At the r2SCAN meta-GGA level, MgZnSn [F-43m] shows a heat of formation of -0.13 eV/atom. According to r2SCAN meta-GGA, Rh2P [Fm-3m] has an average volume per atom of 13.9 Å^3/atom. When it is measured, the volume is 13.90 Å³/atom (diffraction). At the r2SCAN+rVV10 level, the (010) surface of lanthanum tin sulfide La12Sn5S28 [P1] (remark: may be polar) shows a γ_surf of 0.80 J/m2. According to r2SCAN meta-GGA, the (332) surface of Pa-Zr-Co compound PaZrCo [P4/mbm] (no spin) has an electron work function of 3.57 eV. According to r2SCAN meta-GGA, the cesium erbium zinc oxide CsErZnO3 [Cmcm] has an incompressibility of 58 GPa. At the r2SCAN meta-GGA level, the (021) surface of zirconium tin antimonide Zr3Sn4Sb2 [C2] shows a γ_surf of 1.03 J/m2. At the r2SCAN meta-GGA level, RuSeS [P213] shows a ρ of 7.21 g/cm3, a ΔE vs. competing phases of 18 meV per atom and an atomisation energy per atom of 4.52 eV/atom. According to G0W0 from r2SCAN (with r2SCAN's spin-orbit coupling added), Ga2Ag2Te3S [C2] has a smallest direct bandgap in single-shot GW (G₀W₀) with spin–orbit effects of 1.39 eV and a calculated difference between the direct and fundamental band gaps (G0W0+SOC) of 0.00 eV. At the r2SCAN meta-GGA level, Ag3NSeO3 [R3c] shows an incompressibility of 54 GPa. At the DD-r2SCANH level, xenotime-type ErAsO4 (remark: 4f levels left out) shows a calculated Eg of 7.70 eV. At the HSE06 hybrid DFT level, orthorhombic WSnO4 shows a calculated minimum direct band gap of 1.95 eV and a calculated band gap with SOC of 1.83 eV. Measurements on WSnO4 (Pnna) find a band gap of 1.7 eV (α, orthorhombic). Measurements on WSnO4 (β, cubic, P213) find a band gap of 2.6 eV. At the the study of adsorption in HSE06 (starting from r2SCAN's structures) level, the (111) surface of half-Heusler MgAuSn [F-43m] (remark: on one of two sides that nearly tie) shows a DFT-HSE06 adsorption energy of atomic hydrogen of -0.151 eV and a ΔE_ads(H) − ΔE_ads(CO) (HSE06) of 0.17 eV. At the r2SCAN meta-GGA level, the (213) surface of Rh2HfGa [I4/mmm] shows an electron work function of 4.30 eV. According to r2SCAN meta-GGA, the hafnium nickel arsenide HfNiAs [Pnma] has a heat of formation of -0.84 eV/atom. At the GGA-PBEsol level, the zirconium tantalum nitride ZrTa3N6 [P21/m] shows a calculated Eg of 0.00 eV. At the r2SCAN meta-GGA level, the (001) surface of Ta-Sn compound Ta8Sn [I4/mmm] shows a molecular H2O adsorption energy (DFT, r2SCAN) of -0.95 eV. At the r2SCAN+rVV10 level, the dysprosium mercury selenide Dy4HgSe2 [I4/mmm] (remark: 4f moments left out) shows a net spin moment of 0.00 μ_B/atom. According to r2SCAN meta-GGA, Ba24GeNb15O64 [R3m] (remark: the magnetic order is undecided) has a largest atomic magnetic moment of 0.31 μB, a volume magnetization μ0M of 0.01 T and a magnitude of the spin polarisation P at the Fermi energy of 100 %. At the r2SCAN meta-GGA level, the (112) surface of lead zirconium fluoride PbZrF6 [Cmme] (remark: perhaps lowered by a distortion) shows a γ_surf of 0.37 J/m2. At the r2SCAN meta-GGA level, YPdGa [Pnma] shows a shear modulus of elasticity of 28 GPa and a Young modulus of 78 GPa. At the r2SCAN meta-GGA level, HfZr3O [Pm-3m] shows an average volume per atom of 18.6 Å^3/atom. At the r2SCAN+rVV10 level, the cesium manganese arsenide CsMnAs [P4/nmm] shows a largest atomic magnetic moment of 4.08 μB, a volume magnetization μ0M of 0.00 T and an energy by which FM order is favored over the best competing order of -340 meV per magnetic atom. Experimentally, it has an ordered moment of 4.07 μB (powder, for Mn, 10 K, neutron diffraction). At the r2SCAN meta-GGA level, the point defect V_Ni^× in Fe-Ni-Ga compound Fe3Ni4Ga [I4/mmm] shows a vacancy-induced change in total magnetic moment of -0.62 μB. At the HSE06 hybrid DFT level, wurtsalt ZrZnN2 shows a calculated Eg of 3.22 eV. At the r2SCAN meta-GGA level, a (010)-oriented ordered Mg0.25Zn0.75O surface [Pmc21] shows a γ_surf of 1.12 J/m2. At the DFT-LDA level, Ir2B [P63/mmc] shows a heat of formation of -0.15 eV/atom. According to HSE06 hybrid DFT, CrSi15N32 [R-3] has a calculated Eg of 1.37 eV. According to r2SCAN meta-GGA, the lithium gadolinium zinc germanide LiGdZn2Ge2 [P-3m1] has an average volume per atom of 17.8 Å^3/atom. According to r2SCAN meta-GGA, the magnesium nickel carbide Mg2Ni4C [I41/amd] has a heat of formation of -0.12 eV/atom. At the r2SCAN+rVV10 level, NbGaSi [Cmcm] shows an incompressibility of 163 GPa. At the r2SCAN+rVV10 level, the (100) surface of MgZnTe2 [P-4m2] (remark: from the mean of two faces 0.3 eV apart) shows a depth of the conduction band minimum below the vacuum level in semilocal DFT of 3.61 eV and an ionization potential (semilocal DFT) of 5.73 eV. According to r2SCAN meta-GGA, the magnesium cadmium zinc sulfide MgCdZn2S4 [I-42m] has an average volume per atom of 21.7 Å^3/atom.